Calculated properties

| Crystal | Space group | Case | Method | Remark | Result | expt. |
|---|---|---|---|---|---|---|
| CaMnCr4Se8 | F-43m, #216 | under uniaxial strain of +0.5% in the [111] direction | PET-OMat-S (machine-learned potential) | - | cell volume per atom 23 Å³ per atom | - |
| TiZr2Si2 | P4/mbm, #127 | - | r²SCAN-L | - | formation energy from the elements -0.8 eV per atom | - |
| Y2Rh4Ga3BC2 | Amm2 | - | PBEsol | - | mean density of states in a window of roughly ±0.4 eV centred on E_F 0.498 states/eV per atom; highest zone-center phonon frequency of the computed cell 990.9 cm^-1 | - |
| AuBr | I41/amd | on the lattice of AuCl | GLLB-SC | - | electron effective mass 0.18 m₀ | - |
| IrRhCuGa | F-43m, #216 | - | PET-OMAD-S (machine-learned potential) | - | incompressibility 220 GPa | - |
| ZnCdSSe | Pmc21 | - | MS0 | - | cell volume per atom 24 Å³ per atom | - |
| Nb5Mo3 | P4/mmm, #123 | (100) plane strained biaxially by -2% | SevenNet-l3i5 (machine-learned potential) | without LO-TO splitting | maximum zone-center phonon frequency (no LO-TO splitting) 199 cm^-1 | - |
| CuAsSe | P-3m1, #164 | - | PET-OMat-S (machine-learned potential) | - | formation energy from the elements -0.1 eV per atom | - |
| L12 TiCo3 | - | (001) plane strained biaxially by -0.75% | r2SCAN | doubtful | cell volume per atom 11 Å³ per atom | unstrained TiCo3 (Pm-3m): volume 11.38 Å³/atom (diffraction) |
| NiAs-type SnCu | - | - | PET-OMAD-S (machine-learned potential) | - | lowest zone-center optical phonon frequency (negative if imaginary) 117.2 cm^-1 | - |
| MgZr4Zn | P4/mmm, #123 | - | PBEsol | - | lowest zone-center optical phonon frequency (negative if imaginary) 73.20 cm^-1; phonon-limited basal-plane resistivity at 300 K 75.73 μΩ-cm; ρ_ph(300 K) along c 122.8 μΩ-cm; electron-phonon coupling constant λ 0.799; electronic mean free path at T = 300 K 1.925 nm | - |
| AlZr3 | P-6m2 | - | LDA | - | mean density of states in a window of roughly ±0.2 eV centred on E_F 1.184 states/eV per atom; mean carrier speed at the Fermi energy 2.780 10⁵ m/s | - |
| InGa7Sb8 | R3m, #160 | - | PBEsol | - | isotropic shear modulus μ (Hill approximation) 28.25 GPa; Young's modulus (Voigt–Reuss–Hill average) 71.29 GPa; elastic constant C11 90.86 GPa; elastic constant C12 30.88 GPa; elastic constant C13 26.69 GPa; elastic constant C33 98.34 GPa | - |
| Pb2HfGeN4 | Cm | on the lattice of Sn2HfGeN4 | r2SCAN | - | mean NN distance 1.979 Å; average Pb-site bond length (3 nearest neighbors) 2.360 Å | - |
| Li3LuBr6 | R3, #146 | - | SevenNet-l3i5 (machine-learned potential) | - | isotropic shear modulus μ (Hill approximation) 9.29 GPa; Young's modulus (Voigt–Reuss–Hill average) 24.02 GPa; elastic constant C11 32.78 GPa; elastic constant C12 13.31 GPa; elastic constant C13 11.40 GPa; elastic constant C33 36.28 GPa | - |
| BaZnSi | P-6m2 | - | HSE06 | - | elastic Debye temperature θ_D 294.4 K | - |
| CdZn4Se4Te | Imm2, #44 | P = 1 GPa | r2SCAN | - | calculated energy band gap 1.2 eV | - |
| magnesium telluride (MgTe) | Pmmn, #59 | - | HSE06 | - | calculated energy band gap 3.2 eV | MgTe (F-43m): band gap 3.5 eV (quoted in the Experimental column of Table 1) |
| CdHgZn2Se4 | P3m1, #156 | - | PBEsol | - | incompressibility 56 GPa | - |
| FeAsTe | P21/c | - | r2SCAN | without LO-TO splitting | maximum zone-center phonon frequency (no LO-TO splitting) 324 cm^-1 | - |
| TiRuPtCu | Pmmm | - | SCAN+rVV10 | - | mean density of states in a window of roughly ±0.2 eV centred on E_F 0.880 states/eV per atom; mean carrier speed at the Fermi energy 2.742 10⁵ m/s | - |
| MgCdCu2 | Fm-3m | - | TPSS | - | mean density of states in a window of roughly ±0.2 eV centred on E_F 0.277 states/eV per atom; mean carrier speed at the Fermi energy 12.31 10⁵ m/s | - |
| ilmenite-type zinc metasilicate | - | under uniaxial strain of -2.25% in the [1-100] direction, other dimensions fixed | GLLB-SC | - | calculated lowest direct bandgap 6.844 eV | - |
| Ba3La4Se9 | R3, #146 | - | PBEsol | - | ε_s 15 | - |
| zirconium trialuminide (ZrAl3) | R-3m, #166 | - | PBEsol | - | elastic Debye temperature θ_D 539.4 K | ZrAl3 (I4/mmm): Debye temperature 575 K (from elastic constants, from measured room-temperature elastic constants) |
| La2CuGa | Pmm2 | - | r2SCAN | - | cell volume per atom 25 Å³ per atom | - |
| Ba5Bi2OSe | P4/mmm, #123 | - | AK13 | - | average high-frequency dielectric constant 7.052; mean long-wavelength refractive index 2.656 | - |
| In2BiSbO8 | Immm, #71 | - | PBEsol | - | formation energy from the elements -1.4 eV per atom | - |
| CsRbPb2STe2 | Cm, #8 | +3.6% shear, axes [001] and [010] | PBEsol | - | E(ε) − E(0) 0.956 meV/atom; stress in shear 0.192 GPa | - |
| Bi2S2Se | R3m, #160 | - | r²SCAN+D3(BJ) | doubtful: two programs disagree under rev-vdW-DF2 | electron effective mass 0.21 m₀ | - |
| TiFeIrZn | F-43m, #216 | - | PBEsol+SOC | - | mean density of states in a window of roughly ±0.2 eV centred on E_F 0.913 states/eV per atom; largest single-site spin moment (m_max) 1.221 μ_B; largest single-atom μ_orb (magnitude) 0.098 μ_B | - |
| Au8Sn | I4/mmm, #139 | - | r2SCAN | - | lowest zone-center optical phonon frequency (negative if imaginary) 34.84 cm^-1 | - |